[HSE] potassium magnesium iron fluoride K₂MgFeF₆ [C2/m]: highest spin moment of any atom = 3.494 Bohr magnetons
[GGA-PBE] Fe1 Ga1 O6 Sb2 [R3], (0001)-plane biaxial strain: -3%: highest spin moment of any atom = 3.924 Bohr magnetons, strain energy = 19.15 meV/atom, mean in-plane stress σ_∥ (positive = tensile) = -7.834 GPa
[GGA-PBEsol] Ge1 Mn1 Sc2 Te5 [P3m1]: highest spin moment of any atom = 4.460 Bohr magnetons
[GGA-PBE] MnIn2O4 [Fd-3m], +1.5% biaxial strain in the (001) plane, other dimensions held: highest spin moment of any atom = 4.036 Bohr magnetons, strain energy = 5.305 meV/atom, mean in-plane stress σ_∥ (positive = tensile) = 4.064 GPa
[GGA-PBEsol] Fe1 Li1 O4 P1 [Pnma], +1% (001) biaxial strain, out-of-plane dimension fixed: highest spin moment of any atom = 3.588 Bohr magnetons, strain energy = 1.152 meV/atom, mean in-plane stress σ_∥ (positive = tensile) = 2.345 GPa; vs experimental value: unstrained Fe1 Li1 O4 P1 (olivine, Pnma): ordered moment 3.93 μB (single crystal, for Fe, 10 K, single-crystal neutron diffraction)
[GGA-PBEsol] ilmenite TiNiO₃ (remark: doubtful): highest spin moment of any atom = 1.485 Bohr magnetons; vs experimental value: ordered moment 2.3 μB (for Ni, neutron diffraction)
[r²SCAN] strontium nickel vanadium oxide SrNi₃V₄O₁₂ [P1̄]: highest spin moment of any atom = 1.630 Bohr magnetons
[r²SCAN] rubidium lithium iron oxide RbLi₂FeO₃ [Cmcm]: highest spin moment of any atom = 3.850 Bohr magnetons